DFT results

r2SCAN run on YRu2 (space group P63/mmc), no spin finished: volume = 17.6 Å³ per atom
r²SCAN+rVV10 run on trigonal Cu2SnSiS4 (space group No. 152) finished: net moment = 0.00 μB per atom
r²SCAN+U run on orthorhombic K3Ni2F8 (space group No. 51) finished: volume = 14.7 Å³ per atom
r2SCAN run on Pa (space group I4/mmm), no spin finished: energy of formation = 0.00 eV per atom
r²SCAN+rVV10 run on tetragonal SrAgSF (space group No. 100) finished: net moment = 0.00 μB per atom
r²SCAN+rVV10 run on triclinic AgRe3Se5 (space group No. 2) finished: density = 9.17 g/cm³, energy above competing phases = 54 meV/atom, cohesive energy = 4.85 eV/atom
mBJ run on cubic CsRb2Bi (space group No. 225) finished: theoretical excess of the least direct gap over the band gap in mBJ = 0.12 eV
r2SCAN run on LaNiIr3Be4 (space group P4/mmm) finished: bulk modulus = 168 GPa
r2SCAN run on orthorhombic hafnium tetrafluoride (space group No. 62) finished: energy of formation = -4.03 eV per atom [lab value: HfF4 (monoclinic, C2/c): formation enthalpy = -461.4 kcal/mol (298 K)]
r²SCAN+rVV10 run on monoclinic FeC7I2 (space group No. 3) finished: energy of formation = -0.06 eV per atom
PET-MAD, harmonic (on a structure that the potential relaxed and DFT didn't) run on sulvanite-type copper tantalum sulfide (space group No. 215) finished: lowest optical phonon at Γ (negative if imaginary) by a learned potential = 74 cm⁻¹, highest phonon at Γ without the LO shift by a learned potential = 424 cm⁻¹, lowest phonon among the waves that double the cell (negative if imaginary) by a learned potential = 42 cm⁻¹, most imaginary phonon (negative, or 0 if there is none) by a learned potential = 0 cm⁻¹, top of the phonon spectrum by a learned potential = 425 cm⁻¹, mean phonon frequency by a learned potential = 202 cm⁻¹ [lab value: Cu3TaS4 (P-43m): highest zone-centre phonon = 413 cm⁻¹ (nanostructure, Raman)]
r2SCAN run on monoclinic NaLiO (space group No. 12) finished: theoretical least direct gap = 3.35 eV
r2SCAN run on ThCo2 (space group P6/mmm) finished: magnetisation μ0M in r2SCAN = 0.00 T
r²SCANh run on V6O11 (space group P-1) finished: net moment = 0.47 μB per atom
HSEsol run on tetragonal Ba3SiTeS4 (space group No. 140) finished: energy of formation = -1.82 eV per atom
r²SCAN+U+rVV10 run on tetragonal FrBaCrF5 (space group No. 139) finished: volume = 18.4 Å³ per atom